DFT results

1. Ca2 Sn1 Sr1 Te4 (space group #10): r²SCAN and r²SCAN+rVV10 electronic permittivity 7.86, ionic permittivity 17.1, refractive index 2.80, birefringence 0.124, reflectance below the gap 0.225, electronic polarisability 44.4 Å³ per formula unit
2. O8 P2 Sn1 Sr1 Zn1 (space group #2): HSE06 electronic permittivity 2.98, refractive index 1.73, birefringence 0.063, reflectance below the gap 0.071, electronic polarisability 17.7 Å³ per formula unit
3. La1 P3 Zn3 (space group #176): HSE06 electronic permittivity 9.80, refractive index 3.13, birefringence 0.196, reflectance below the gap 0.266, electronic polarisability 28.0 Å³ per formula unit
4. O5 Sr1 V2 (space group #59): HSE06 electronic permittivity 3.76, refractive index 1.94, birefringence 0.090, reflectance below the gap 0.102, electronic polarisability 12.2 Å³ per formula unit
5. Bi3SbSe6 (space group P21/m): HSE06 electronic permittivity 13.8, refractive index 3.72, birefringence 0.681, reflectance below the gap 0.332, electronic polarisability 56.6 Å³ per formula unit
6. gamma-MnP4: r2SCAN electronic permittivity 16.9, ionic permittivity 4.97, refractive index 4.11, birefringence 0.156, reflectance below the gap 0.370, electronic polarisability 14.6 Å³ per formula unit
7. BaSrMn2O6 (space group P63/mmc): r²SCAN+U and HSE06 electronic permittivity 5.41, ionic permittivity 15.4, refractive index 2.33, birefringence 0.276, reflectance below the gap 0.159, electronic polarisability 17.4 Å³ per formula unit
8. Lu2Hf2O7 (space group C2/m): r2SCAN electronic permittivity 3.49, ionic permittivity 6.21, refractive index 1.87, birefringence 0.058, reflectance below the gap 0.092, electronic polarisability 18.6 Å³ per formula unit
9. Zn2SeS (space group P-4m2): r2SCAN electronic permittivity 5.90, ionic permittivity 3.12, refractive index 2.43, birefringence 0.001, reflectance below the gap 0.174, electronic polarisability 12.5 Å³ per formula unit
10. Ba2 S6 Se1 (space group #2): HSE06 electronic permittivity 5.06, refractive index 2.25, birefringence 0.386, reflectance below the gap 0.148, electronic polarisability 34.0 Å³ per formula unit
11. Ba2 F6 Pt1 (space group #64): r2SCAN electronic permittivity 2.51, ionic permittivity 4.65, refractive index 1.59, birefringence 0.007, reflectance below the gap 0.051, electronic polarisability 13.3 Å³ per formula unit
12. hexagonal ZnIn2S4 (space group #164): HSE06 electronic permittivity 5.68, refractive index 2.38, birefringence 0.117, reflectance below the gap 0.167, electronic polarisability 23.5 Å³ per formula unit; vs experiment: ZnIn2S4 (R3m): refractive index 2.5 (single crystal, at 480 nm, interference fringes at 10 micrometre wavelength); ZnIn2S4 (layered): electronic permittivity 6 (in the basal plane, 300 K, infrared)